Compound; Space group; Case; Functional; Result; experiment
Sn2HfS6; R-3; 2 GPa; r2SCAN+D3(BJ); "unit cell dimension a 6.294 Å; unit-cell edge length c 17.15 Å; crystallographic density Dx 5.149 g/cm³; mean nearest-neighbour distance 2.553 Å; smallest first-neighbour distance of sulfur 2.553 Å; maximum distance from S to its first-shell neighbors 2.557 Å"; -
LuNaPo2; R-3m; -; r2SCAN meta-GGA; "unit cell dimension a 4.454 Å; unit-cell edge length c 23.09 Å; crystallographic density Dx 7.733 g/cm³; mean nearest-neighbour distance 3.170 Å; smallest first-neighbour distance of lutetium 3.125 Å; maximum distance from Lu to its first-shell neighbors 3.125 Å"; -
Ta5Cu; P2/m; -; r2SCAN meta-GGA; "unit cell dimension a 4.477 Å; b lattice parameter 4.477 Å; unit-cell edge length c 5.585 Å; crystallographic density Dx 15.67 g/cm³; mean nearest-neighbour distance 2.780 Å; mean nearest-neighbour (NN) distance of copper for a coordination number of 8 2.784 Å"; -
PbSn2Ca3Te6; C2/m; under biaxial strain of +0.5% in the (001) plane; HSE06 hybrid DFT; "unit cell dimension a 14.39 Å; b lattice parameter 6.431 Å; unit-cell edge length c 9.029 Å; crystallographic density Dx 5.573 g/cm³; mean nearest-neighbour distance 3.183 Å; smallest first-neighbour distance of tellurium 3.158 Å"; -
Bi2SrO4; C2/m; -; r2SCAN+D3(BJ); "unit cell dimension a 19.27 Å; b lattice parameter 4.328 Å; unit-cell edge length c 6.037 Å; crystallographic density Dx 7.531 g/cm³; mean nearest-neighbour distance 2.126 Å; cell angle beta (conventional cell) 93.90 deg"; a = 19.301, b = 4.356, c = 6.105 Å (X-ray powder diffraction, on the paper's own axes), density = 7.392 g/cm³ (from XRD lattice parameters)
Au2InSb; R-3m; -; r2SCAN meta-GGA; "unit cell dimension a 4.183 Å; unit-cell edge length c 18.11 Å; crystallographic density Dx 11.45 g/cm³; mean nearest-neighbour distance 2.846 Å"; -
Cs3FBr2; P-3m1; -; HSE06 hybrid DFT; "unit cell dimension a 4.829 Å; unit-cell edge length c 12.22 Å; crystallographic density Dx 3.887 g/cm³; mean nearest-neighbour distance 3.396 Å"; -
AgLu2La; P4mm; -; r2SCAN meta-GGA; "unit cell dimension a 3.557 Å; unit-cell edge length c 8.957 Å; crystallographic density Dx 8.743 g/cm³; mean nearest-neighbour distance 3.213 Å; mean nearest-neighbour (NN) distance of silver for a coordination number of 4 2.998 Å"; -
PtSi4C4Sn; P3m1; -; r2SCAN meta-GGA; "unit cell dimension a 3.185 Å; unit-cell edge length c 14.50 Å; crystallographic density Dx 6.181 g/cm³; mean nearest-neighbour distance 1.932 Å; smallest first-neighbour distance of carbon 1.836 Å; maximum distance from C to its first-shell neighbors 1.946 Å"; -
Pb3SnC2Ge2; Pmm2; -; r2SCAN meta-GGA; "unit cell dimension a 3.894 Å; b lattice parameter 4.139 Å; unit-cell edge length c 12.02 Å; crystallographic density Dx 7.795 g/cm³; mean nearest-neighbour distance 2.421 Å; smallest first-neighbour distance of tin 2.274 Å"; -
Ag2MgSiTe4; I-42m; -; HSE06 hybrid DFT; "unit cell dimension a 6.292 Å; unit-cell edge length c 12.70 Å; crystallographic density Dx 5.143 g/cm³; mean nearest-neighbour distance 2.634 Å; smallest first-neighbour distance of silver 2.788 Å; maximum distance from Ag to its first-shell neighbors 2.788 Å"; -
Ga4SiO8; C2/m; +3% biaxial strain in the (001) plane; r2SCAN meta-GGA; "unit cell dimension a 12.66 Å; b lattice parameter 3.031 Å; unit-cell edge length c 9.258 Å; crystallographic density Dx 5.110 g/cm³; mean nearest-neighbour distance 1.832 Å; smallest first-neighbour distance of silicon 1.713 Å"; -
SmYO2Br2; Imma; -1% biaxial strain in the (001) plane; rVV10; "unit cell dimension a 5.479 Å; b lattice parameter 5.507 Å; unit-cell edge length c 16.53 Å; crystallographic density Dx 5.740 g/cm³; mean nearest-neighbour distance 2.565 Å; smallest first-neighbour distance of samarium 2.311 Å"; -
LiAuH2; R-3m; -; HSE06 hybrid DFT; "unit cell dimension a 3.231 Å; unit-cell edge length c 14.36 Å; crystallographic density Dx 7.902 g/cm³; mean nearest-neighbour distance 1.737 Å; smallest first-neighbour distance of hydrogen 1.647 Å; maximum distance from H to its first-shell neighbors 1.647 Å"; -
Sb4Se3Te3; Cm; -; HSE06+D3; "unit cell dimension a 20.26 Å; b lattice parameter 4.128 Å; unit-cell edge length c 7.157 Å; crystallographic density Dx 6.186 g/cm³; mean nearest-neighbour distance 2.889 Å; cell angle beta (conventional cell) 96.86 deg"; -
ZnZr5; P-62m; -; DFT (PBEsol); "unit cell dimension a 5.354 Å; unit-cell edge length c 5.062 Å; crystallographic density Dx 6.892 g/cm³; mean nearest-neighbour distance 3.014 Å"; -